Simulation summary

zinc monosulfide (P3m1, trigonal) (+1.6% biaxial strain parallel to (0001)) was studied in HISS, where its theoretical band-gap energy equals 3.80 eV. Experimentally, unstrained ZnS (phase not stated) has a band gap of 3.8 eV (298 K). Within HSE06, aluminum(III) oxide (R3m, rhombohedral) (-1.2% biaxial strain parallel to (101̄0)) is found to have a theoretical band-gap energy of 6.15 eV. Experimentally, unstrained Al2O3 (phase not stated) has a band gap of 8.86 eV (perpendicular). Ag₂ZnSiS₂TeSe (P1, triclinic) was studied in evGW@r²SCAN, where its theoretical band-gap energy equals 1.83 eV. ordered Cd₀.₂Hg₀.₈Se₀.₆Te₀.₄ (Imm2, orthorhombic) was studied in r²SCAN, where its theoretical band-gap energy equals 0.00 eV. Within r²SCAN+D3(BJ), titanite-type CaGe2O5 (C2/c) is found to have a theoretical band-gap energy of 3.57 eV. Within N12-SX, Hf₂SnAs₃ (P4̄m2, tetragonal) is found to have a theoretical band-gap energy of 0.00 eV. Within PBEsol, NaGaIn₂Cl₆ (R3̄, rhombohedral) is found to have a theoretical band-gap energy of 2.07 eV. Hf₂TiS₆ (P3̄m1, trigonal) (ε_biax = +2% in the (0001) plane, all other strains zero) was studied in LDA, where its theoretical band-gap energy equals 0.43 eV. Within optB88-vdW, Hf₂TiSe₆ (R3̄, rhombohedral) (ε_biax = +3% in the (0001) plane, all other strains zero) is found to have a theoretical band-gap energy of 0.23 eV. MgCdZnS₃ (Cm, monoclinic) was studied in HSEsol, where its theoretical band-gap energy equals 2.99 eV. Within HSE06, Ca2MgS3 (P-3m1) is found to have a theoretical band-gap energy of 3.59 eV. Within LDA, SiO2 (I-42d) (+2% uniaxial strain along [110]) is found to have a theoretical band-gap energy of 5.64 eV. Experimentally, unstrained SiO2 (phase not stated) has a band gap of 9.0 eV (indirect). BaCdCu (P6̄m2, hexagonal) was studied in HSE06, where its theoretical band-gap energy equals 0.00 eV. Within HSE06, KNa₂AuO₂ (Pnnm, orthorhombic) is found to have a theoretical band-gap energy of 3.47 eV. CdAl₄P₄Se (R3m, rhombohedral) was studied in M06-2X, where its theoretical band-gap energy equals 4.52 eV. Within mBJ, ordered Ga₀.₅Al₀.₅BP₂ (Pm, monoclinic) is found to have a theoretical band-gap energy of 1.21 eV. TiMoSi4 (F222) was studied in HSE12s, where its theoretical band-gap energy equals 0.00 eV. Cu₂AlBSe₄ (I4̄, tetragonal) (-3% strain applied along the [001] axis) was studied in HSEsol, where its theoretical band-gap energy equals 2.38 eV. ordered Sc₀.₅Ga₀.₂₅Al₀.₂₅N (I4̄, tetragonal) (+0.8% biaxial strain parallel to (001)) was studied in HSE06, where its theoretical band-gap energy equals 3.98 eV. Within M06-SX, CaMnSn (P4/nmm, tetragonal) is found to have a theoretical band-gap energy of 0.48 eV. CdI2-type SiS2 (P-3m1) (+1.5% biaxial strain in the (0001) plane) was studied in HSE06+D3, where its theoretical band-gap energy equals 2.31 eV. Within HSE03, TaPd₂Ni (P4/mmm, tetragonal) (-1.2% biaxial strain parallel to (001)) is found to have a theoretical band-gap energy of 0.00 eV. Within r²SCAN+D3(BJ)-ATM, Ag2B2SSe3 (C2) is found to have a theoretical band-gap energy of 2.07 eV. ordered Mg₀.₂₅Cd₀.₇₅Se₀.₅S₀.₅ (Cmm2, orthorhombic) was studied in HSE06, where its theoretical band-gap energy equals 2.21 eV. Within r²SCAN+SOC, BaCa3Ag2 (P4mm) is found to have a theoretical band-gap energy of 0.00 eV. ZnPb₄SSe₄ (Imm2, orthorhombic) was studied in r²SCAN, where its theoretical band-gap energy equals 0.41 eV. Within HSE06, γ-trigermanium tetranitride (-1.5% strain applied along the [111] axis) is found to have a theoretical band-gap energy of 3.29 eV. MgGa4 (I4/m) was studied in HSE06, where its theoretical band-gap energy equals 0.00 eV. monoclinic zirconium(IV) oxide (-1.2% strain applied along the [010] axis) was studied in r²SCAN, where its theoretical band-gap energy equals 4.22 eV. Experimentally, unstrained ZrO2 (P21/c) has a band gap of 5.5 eV. Within LDA, YScPt (P4/nmm, tetragonal) is found to have a theoretical band-gap energy of 0.00 eV. InB₄P₄Sb (Imm2, orthorhombic) was studied in HSE06, where its theoretical band-gap energy equals 0.00 eV. ordered Mg₀.₇₅Hg₀.₂₅S₀.₅Se₀.₅ (Pmm2, orthorhombic) was studied in HSEsol+SOC, where its theoretical band-gap energy equals 2.29 eV.